Simulation summary

- Sr2LuWO6 (C2/m): HISS V/N 13.5 Å^3/atom
- B7NSb6 (I-4m2): mTASK (remark: doubtful: the gap is so narrow that the bands may be crossed or inverted) calculated electronic band gap 0.13 eV
- ordered Hf0.5Zr1.5PtN (P3m1): hybrid DFT (HSE06) calculated electronic band gap 0.00 eV
- Mo, (111) in-plane biaxial strain of -0.8%: DFT (LDA) in-plane ρλ product 5.550 10⁻¹⁶ Ω m², product of resistivity and electron mean free path along the c direction 5.630 10⁻¹⁶ Ω m², E(ε) − E(0) 2.582 meV per atom, mean in-plane normal stress in the tension-positive convention -3.339 GPa
- Al3Fe4Ge (Im-3m): MACE-MPA-0 (machine-learned potential) formation energy -0.26 eV atom⁻¹
- rutile GeO2, applied [001]–[110] shear of +3%: vdW-DF-C09 min. optical phonon freq. at Γ (imag. as negative) 100.2 1/cm
- Al2LiPt (Fm-3m): DFT (LDA) V/N 13.4 Å^3/atom; vs experiment: volume 13.44 Å³/atom (diffraction)
- F2La2OSe (R-3m): hybrid DFT (HSE06) lattice constant a 4.146 Å, unit-cell edge length c 44.60 Å, density 6.163 g/cm3, mean nearest-neighbour distance 2.517 Å; vs experiment: a = 4.181, c = 44.782 Å (single crystal, single-crystal X-ray diffraction)
- A15 Nb3Pt: PBEsol+DMFT maximum long-time d-shell magnetic moment in the paramagnetic phase 0.164 μ_B, maximum short-time (τ = 0) d-shell moment 1.738 μ_B, quasi-particle mass in units of the bare band mass 1.129
- C8Hf3Si5 (P3m1), at the lattice parameters of Ti3Si5C8: HISS calculated electronic band gap 1.58 eV
- AlBN2 (Pmn21), (001) in-plane biaxial strain of -1%: DFT (r2SCAN) lattice constant a 2.802 Å, b-axis length 4.966 Å, unit-cell edge length c 4.547 Å, density 3.454 g/cm3, mean nearest-neighbour distance 1.631 Å, shortest center-to-vertex distance in the N coordination polyhedron 1.535 Å
- Heusler AgAuZn2: optB88-vdW calculated electronic band gap 0.00 eV
- LiGaTe2 (P3m1): rVV10 min. optical phonon freq. at Γ (imag. as negative) -53.53 1/cm
- Nb2Ru3Ti (P4/mmm): PET-OMat-S (machine-learned potential) (remark: without LO-TO splitting) ω_max(Γ) 270 1/cm
- BiLaNa2S3Te (Pm): DFT (LDA) V/N 25.2 Å^3/atom
- RuY4Zn3 (P4/mmm): PET-OMat-S (machine-learned potential) elastic constant C44 33.66 GPa, ν_VRH 0.279, longitudinal sound velocity vl (polycrystalline) 4.282 km s⁻¹, transverse wave speed cT in a polycrystalline solid 2.370 km s⁻¹, Debye temperature (elastic) 280.1 K
- RuAl5 (P-3m1): DFT (r2SCAN) intrinsic resistivity at 300 K 5.4 μΩ·cm
- Br5GaH2 (P1): rVV10 electron effective mass m* 0.58 m0
- GaV2 (I4/mmm): PET-OMAD-S (machine-learned potential) (remark: without LO-TO splitting) ω_max(Γ) 265 1/cm
- AlMnNiRu (F-43m), uniaxial [001] strain of +2.25%: SCAN+rVV10 magnetic moment 1.01 μB per atom
- Pd (Fm-3m): DFT (PBEsol) bulk modulus 205 GPa; vs experiment: bulk modulus 182 GPa (293 K)
- WZ InP, uniaxial [1-100] strain of +1.5%: PBEsol+D3 E(ε) − E(0) 1.510 meV per atom, uniaxial tensile stress (negative in compression) 1.277 GPa
- Nb3B4 (Immm): DFT (PBEsol) density of states within about 0.2 eV of the Fermi energy 0.294 states/eV per atom
- beta-Sn (I41/amd), +1% uniaxial strain along [001]: DFT (r2SCAN) (remark: without LO-TO splitting) ω_max(Γ) 127 1/cm; vs experiment: Sn (β-Sn, I41/amd): highest zone-centre phonon 126.6 cm⁻¹ (Γ5 mode, zero-pressure value of fit to pressure data, Raman spectroscopy)